Computed values

orthorhombic Ba6Si2Sb (No. 71), antimony-121 Mössbauer spectra | r2SCAN | ⟨δ⟩ relative to InSb: 0.85 mm/s
orthorhombic SrCaPdAu (No. 38), gold-197 Mössbauer spectra | r2SCAN | nuclear quadrupole splitting of Au: 2.20 mm/s | EFG Vzz (Au): 20.7 ×10²¹ V/m² | electric field gradient asymmetry η at the gold nucleus: 0.09
orthorhombic Y3CuAu2Cd2In (No. 38), gold-197 Mössbauer spectra | r2SCAN | nuclear quadrupole splitting of Au: 2.22 mm/s | EFG Vzz (Au): 20.9 ×10²¹ V/m² | electric field gradient asymmetry η at the gold nucleus: 0.15
tetragonal CaFeP (No. 129) | r2SCAN with spin–orbit coupling | magnetocrystalline anisotropy constant: -0.071 MJ/m³ | magnetocrystalline anisotropy (MCA): -0.024 meV per magnetic atom
triclinic La3AuGe (No. 2), gold-197 Mössbauer spectra | r2SCAN | nuclear quadrupole splitting of Au: 1.89 mm/s | EFG Vzz (Au): 15.9 ×10²¹ V/m² | electric field gradient asymmetry η at the gold nucleus: 0.88
Y3Ir2Sn3 (Cmcm) | r2SCAN | EFG Vzz (Ir): 21.1 ×10²¹ V/m² | electric field gradient asymmetry η at the iridium nucleus: 0.21 | magnitude of the Ir quadrupole coupling constant: 416 MHz | highest Ir NQR frequency: 209 MHz
cubic K (No. 229) | revTPSS | shear modulus (isotropic average): 1.29 GPa | aggregate Young's modulus: 3.43 GPa | isotropic Poisson's ratio: 0.331 | elastic modulus C11: 3.9 GPa | elastic modulus C12: 3.1 GPa | elastic modulus C13: 3.1 GPa; vs observed: shear modulus = 1.3 GPa (bcc), Young's modulus = 3.53 GPa (bcc, 90 K), Poisson's ratio = 0.352, C11 = 4.16 GPa (6 K), C12 = 3.14 GPa (bcc, single crystal, 298 K)
tetragonal SrLa4ON4 (No. 87), positive charge carriers (holes) | HSE06 with spin–orbit coupling | Seebeck coefficient S at T = 300 K and doping concentration 1e+18 cm⁻³: 628 uV/K | Seebeck coefficient S at T = 300 K and doping concentration 1e+19 cm⁻³: 431 uV/K | Seebeck coefficient S at T = 300 K and doping concentration 1e+20 cm⁻³: 243 uV/K | Seebeck coefficient S at T = 300 K and doping concentration 1e+21 cm⁻³: 74 uV/K
FeNi4Zn5 (P4/mmm) | r2SCAN with spin–orbit coupling | μ_orb of Fe (spins ∥ c): 0.062 μ_B | μ_orb of Fe (spins ∥ a): 0.064 μ_B
W(110)/quartz-structured SiO2(0001) interface | r2SCAN+rVV10 | metal–substrate distance: 3.29 Å
monoclinic ThTe2Cl2 (No. 12) | r2SCAN+rVV10 | visible light transmission (VLT) through a 10 nm film: 61 %
triclinic Na6OsO6(O2) (No. 2) | r2SCAN | calculated energy band gap: 0.25 eV
hexagonal Zr3Rh2IrZn3 (No. 189), iridium-193 Mössbauer spectra | r2SCAN | nuclear quadrupole splitting of Ir: 2.23 mm/s | EFG Vzz (Ir): 14.5 ×10²¹ V/m² | electric field gradient asymmetry η at the iridium nucleus: 0.00
FeNiAl2 (P4/mmm) | r2SCAN | TCW: 916 K
tetragonal perovskite BaTiO3, single point on the r2SCAN geometry | G0W0 from r2SCAN | calculated Eg^dir: 3.84 eV; vs observed: smallest direct gap = 3.13 eV (tetragonal, single crystal, 298 K, from k^2 extrapolation, optical absorption edge)
rhombohedral LaAlO3 (No. 167), Ca incorporated on the La sublattice paired with Ca incorporated on the La sublattice (Ca_La–Ca_La) | HSE06 (remark: the host may rearrange around Ca_La–Ca_La(0)) | metastable (0/-) charge transition level above the VBM: 0.77 eV | metastable (0/-) charge transition level below the CBM: 4.69 eV
rhombohedral MgIn2IrO6 (No. 146), iridium-193 Mössbauer spectra | r2SCAN | nuclear quadrupole splitting of Ir: -4.86 mm/s | EFG Vzz (Ir): -31.3 ×10²¹ V/m² | electric field gradient asymmetry η at the iridium nucleus: 0.22
tetragonal Ba2AuZn3Sn4 (No. 115), gold-197 Mössbauer spectra | r2SCAN | nuclear quadrupole splitting of Au: -0.81 mm/s | EFG Vzz (Au): -7.66 ×10²¹ V/m² | electric field gradient asymmetry η at the gold nucleus: 0.00
trigonal Sr3TeS2 (No. 164) | HSE06 with spin–orbit coupling | Seebeck coefficient at zero doping and T = 900 K: -540 uV/K
NbN in contact with ZnSe(110) | r2SCAN | interfacial energy: 1.21 J m-2
rhombohedral NiPt2Ag (No. 160) | r2SCAN with spin–orbit coupling | magnetocrystalline anisotropy constant: 1.95 MJ/m³ | magnetocrystalline anisotropy (MCA): 0.72 meV per magnetic atom | anisotropy field: 18 T | κ (magnetic hardness): 5.83 | BH_max limit: 14 kJ/m³
orthorhombic InAlSe3 (No. 36) | r2SCAN+rVV10 | In a-axis RMS displacement at 298 K: 0.105 Å | rms vibrational amplitude of In in the b direction at 298 K: 0.137 Å | rms vibrational amplitude of indium in the c direction at 298 K: 0.111 Å | Al a-axis RMS displacement at 298 K: 0.101 Å | rms vibrational amplitude of Al in the b direction at 298 K: 0.130 Å | rms vibrational amplitude of aluminum in the c direction at 298 K: 0.102 Å
tetragonal Pt2CoAl (No. 139) | r2SCAN with spin–orbit coupling | magnetocrystalline anisotropy constant: -2.82 MJ/m³ | magnetocrystalline anisotropy (MCA): -0.97 meV per magnetic atom
rhombohedral BaAgB9O15 (No. 161), at T = 300 K | r2SCAN | κ_lat (c axis): 3.7 W/mK